{"formula": "cesium tin fluoride (Cs2SnF6)", "sg": "Fm-3m", "xc": "PET-MAD-S 1.6+D3(BJ) (machine-learned potential)", "polycrystalline shear modulus in the Voigt-Reuss-Hill approximation [GPa]": 18.72, "modulus of elasticity (Hill average) [GPa]": 42.28, "elastic stiffness constant C11 [GPa]": 43.46, "elastic stiffness constant C12 [GPa]": 6.79, "elastic stiffness constant C44 [GPa]": 18.98, "Hill-averaged Poisson ratio": 0.129}
{"formula": "GaSb", "sg": "F-43m", "case": "on the lattice of InSb", "xc": "LAK", "remark": "doubtful", "polycrystalline shear modulus in the Voigt-Reuss-Hill approximation [GPa]": 25.19, "modulus of elasticity (Hill average) [GPa]": 54.06, "elastic stiffness constant C11 [GPa]": 48.41, "elastic stiffness constant C12 [GPa]": 7.46, "elastic stiffness constant C44 [GPa]": 28.93, "Hill-averaged Poisson ratio": 0.073, "experiment": "unstrained GaSb (phase not stated): shear modulus = 34.2 GPa (isotropic average); unstrained GaSb (sphalerite, F-43m): Young's modulus = 76 GPa, Poisson's ratio = 0.3"}
{"formula": "MoSSe", "sg": "P-3m1", "xc": "r²SCAN+rVV10", "polycrystalline shear modulus in the Voigt-Reuss-Hill approximation [GPa]": 29.54, "modulus of elasticity (Hill average) [GPa]": 74.35, "elastic stiffness constant C11 [GPa]": 203.4, "elastic stiffness constant C12 [GPa]": 54.35, "elastic stiffness constant C13 [GPa]": 14.43}
{"formula": "intermetallic Ag3Ni3Sn2", "sg": "P-4m2", "xc": "MACE-MPA-0 (machine-learned potential)", "polycrystalline shear modulus in the Voigt-Reuss-Hill approximation [GPa]": 24.52, "modulus of elasticity (Hill average) [GPa]": 68.50, "Hill-averaged Poisson ratio": 0.397, "longitudinal sound speed in the polycrystalline material [km/s]": 3.861, "polycrystalline transverse sound velocity [km/s]": 1.596, "Debye temperature derived from elastic moduli [K]": 213.8}
{"formula": "strontium zirconium titanium oxide (Sr2ZrTiO6)", "sg": "P4/mmm", "xc": "DFT (PBE)", "polycrystalline shear modulus in the Voigt-Reuss-Hill approximation [GPa]": 97.52, "modulus of elasticity (Hill average) [GPa]": 243.2, "elastic stiffness constant C11 [GPa]": 288.6, "elastic stiffness constant C12 [GPa]": 110.7, "elastic stiffness constant C13 [GPa]": 83.90}
{"formula": "NbSiO4", "sg": "Cmmm", "xc": "SevenNet-l3i5 (machine-learned potential)", "polycrystalline shear modulus in the Voigt-Reuss-Hill approximation [GPa]": 124.7, "modulus of elasticity (Hill average) [GPa]": 323.1}
{"formula": "intermetallic NiFeCo", "sg": "I4mm", "xc": "MACE-MPA-0 (machine-learned potential)", "polycrystalline shear modulus in the Voigt-Reuss-Hill approximation [GPa]": 71.88, "modulus of elasticity (Hill average) [GPa]": 189.4, "elastic stiffness constant C11 [GPa]": 299.1, "elastic stiffness constant C12 [GPa]": 70.51, "elastic stiffness constant C13 [GPa]": 141.6, "elastic stiffness constant C33 [GPa]": 251.7, "experiment": "NiFeCo (alloy, Fm-3m): shear modulus = 65 GPa (isotropic average from single-crystal sound velocities); NiFeCo (fcc, Fm-3m): Young's modulus = 162.3 GPa (tensile test)"}
{"formula": "Si2SnGe", "sg": "P-4m2", "xc": "DFT-LDA", "polycrystalline shear modulus in the Voigt-Reuss-Hill approximation [GPa]": 46.40, "modulus of elasticity (Hill average) [GPa]": 114.3, "elastic stiffness constant C11 [GPa]": 138.1, "elastic stiffness constant C12 [GPa]": 26.23, "elastic stiffness constant C13 [GPa]": 48.36}
{"formula": "Zn7S5Se2", "sg": "I-4m2", "xc": "Stillinger-Weber (force field)", "polycrystalline shear modulus in the Voigt-Reuss-Hill approximation [GPa]": 28.25, "modulus of elasticity (Hill average) [GPa]": 76.03, "elastic stiffness constant C11 [GPa]": 119.4, "elastic stiffness constant C12 [GPa]": 57.13, "elastic stiffness constant C13 [GPa]": 67.27, "elastic stiffness constant C33 [GPa]": 116.1}
{"formula": "fluorite TiO2", "sg": "Fm-3m", "xc": "SevenNet-0 (machine-learned potential)", "polycrystalline shear modulus in the Voigt-Reuss-Hill approximation [GPa]": 95.82, "modulus of elasticity (Hill average) [GPa]": 256.4, "elastic stiffness constant C11 [GPa]": 566.4, "elastic stiffness constant C12 [GPa]": 112.9, "elastic stiffness constant C44 [GPa]": 49.08, "Hill-averaged Poisson ratio": 0.338, "experiment": "TiO2 (phase not stated): shear modulus = 112 GPa; TiO2 (rutile, P42/mnm): Poisson's ratio = 0.28; TiO2 (tetragonal): Young's modulus = 287 GPa (polycrystal, 293 K)"}
{"formula": "MnZn", "sg": "Pm-3m", "xc": "DFT (PBEsol)", "remark": "doubtful", "polycrystalline shear modulus in the Voigt-Reuss-Hill approximation [GPa]": 52.67, "modulus of elasticity (Hill average) [GPa]": 140.7, "elastic stiffness constant C11 [GPa]": 158.3, "Hill-averaged Poisson ratio": 0.336}
{"formula": "WZ AlAs", "case": "at the lattice parameters of GaAs", "xc": "PET-OMAD-S (machine-learned potential)", "polycrystalline shear modulus in the Voigt-Reuss-Hill approximation [GPa]": 34.94, "modulus of elasticity (Hill average) [GPa]": 90.31, "elastic stiffness constant C11 [GPa]": 123.7, "elastic stiffness constant C12 [GPa]": 55.26, "elastic stiffness constant C13 [GPa]": 37.33, "elastic stiffness constant C33 [GPa]": 144.8, "experiment": "unstrained AlAs (F-43m): shear modulus = 42.4 GPa, Young's modulus = 116 GPa"}